First-principles data

We ran LDA on the (010) facet of β-Ga<sub>2</sub>Se<sub>3</sub> (film thickness 5.8 Å) and found that its CBM depth below vacuum is 4.28 eV.
When the (110) surface of ZnSe (F-43m) is measured, the electron affinity is 4.12 eV ((110) face, photoemission ionisation energy minus band gap). We ran PBE on the (110) facet of ZnSe (film thickness 8.1 Å) and found that its CBM depth below vacuum is 3.88 eV.
As measured, MgO (rocksalt, Fm-3m) has an electron affinity of 0.85 eV (300 K). When the (10-10) facet of h-BN-type MgO (film thickness 9.1 Å) is calculated with HSE06, the CBM depth below vacuum is 1.93 eV.
When a sheet of AgInI<sub>4</sub> (space group P2/m, monoclinic) (3-layer stack) is calculated with PBE, the CBM depth below vacuum is 5.00 eV.
When a sheet of WSTe is calculated with r2SCAN (remark: doubtful), the CBM depth below vacuum is 3.13 eV.
When the (010) facet of ordered Sn<sub>0.25</sub>Si<sub>0.75</sub> (space group Fmm2, orthorhombic) (hydrogen-terminated film, 4.8 Å thick) is calculated with PBEsol, the CBM depth below vacuum is 3.94 eV.
In the lab, HgTe (F-43m) shows an electron affinity of 5.5 eV. When the (11-20) facet of wurtzite HgTe (film thickness 6.9 Å) is calculated with HSE06, the CBM depth below vacuum is 3.77 eV.
We ran PBE on the (100) facet of Ba<sub>2</sub>PdO<sub>3</sub> (space group Immm, orthorhombic) (film thickness 3.9 Å) and found that its CBM depth below vacuum is 1.27 eV.
We ran PBEsol on the (101) facet of Bi<sub>2</sub>O<sub>2</sub>Se (space group I4/mmm, tetragonal) (film thickness 3.7 Å) and found that its CBM depth below vacuum is 3.44 eV.
We ran PBE on a sheet of Ge<sub>4</sub>H and found that its CBM depth below vacuum is 4.27 eV.
We ran LDA on the (11-20) facet of ordered AlP<sub>0.8</sub>As<sub>0.2</sub> (space group R3m, rhombohedral) (film thickness 5.8 Å) and found that its CBM depth below vacuum is 5.37 eV.
Experiment gives HfO2 (phase not stated) an electron affinity of 2.7 eV. We ran HSE06@PBE on the (100) surface of HfO2 (space group P42/nmc) (16.2 Å film) and found that its CBM depth below vacuum is 1.39 eV.